Computed values

compound; symmetry; theory; remark; cell volume per atom [Å³/atom]; lab value
Zr₃Te₂Se; Cmcm; HISS+SOC; -; 22.3; -
ordered Sn₀.₅Si₀.₄Ge₀.₁; Cm; PBEsol; -; 27.0; -
WMo2Ru3; P-6m2; r²SCAN+SOC; -; 14.6; -
silver gallium selenide; C2/m; SG4; -; 19.4; AgGaSe2 (I-42d): volume 24.26 Å³/atom (diffraction)
SnZrHf₄N₈; Amm2; PBEsol; -; 11.9; -
BeZnMg6S8; Amm2; PBEsol; -; 20.9; -
GaYCl₄; C2/m; BEEF-vdW; -; 31.8; -
Sc₂SiTe; R3̄m; PET-MAD-S 1.6 (machine-learned potential); -; 23.1; -
VZrNb₂B₃; Cm; optB88-vdW; -; 13.7; -
VH4O2Cl2; C2/m; PBEsol; not the ground state; 12.2; -
Co₂YGe₂; P4/nmm; r²SCAN+rVV10; -; 15.3; -
strontium iodide; Pbca; r²SCAN+D3(BJ)-ATM; -; 41.7; volume 41.45 Å³/atom (diffraction)
Co₂Nb; P6₃/mmc; PET-OMat-S (machine-learned potential); -; 12.7; Co2Nb (Fd-3m): volume 12.95 Å³/atom (diffraction)
Au₄Cd₄Ti₃Zr₅; Pm; PET-OMat-S (machine-learned potential); -; 20.1; -
AgCuMgGeO₄; I4̄; PBEsol; -; 12.6; -
zircon-type holmium orthovanadate; -; r2SCAN; -; 13.2; volume 12.98 Å³/atom (diffraction)
AlZnAsSe; R3m; r2SCAN; -; 22.8; -
TiV2; P63/mmc; r2SCAN; -; 14.7; -
ordered Mo₀.₅W₀.₅Pt₂; P6/mmm; PET-OMat-S (machine-learned potential); -; 15.6; -
AgAu5In4Sb4; P-1; PBEsol; -; 23.5; -
PtI2Br; C2/c; PET-OMat-S+D3(BJ) (machine-learned potential); -; 30.8; -
tantalum monoboride; P2₁/m; PBEsol; -; 11.1; TaB (Cmcm): volume 11.21 Å³/atom (diffraction)
Ba3Sr3Ta2N6; Pm; r2SCAN; -; 22.3; -
Sn₂NiCu₅; Pmm2; MACE-MPA-0 (machine-learned potential); -; 14.1; -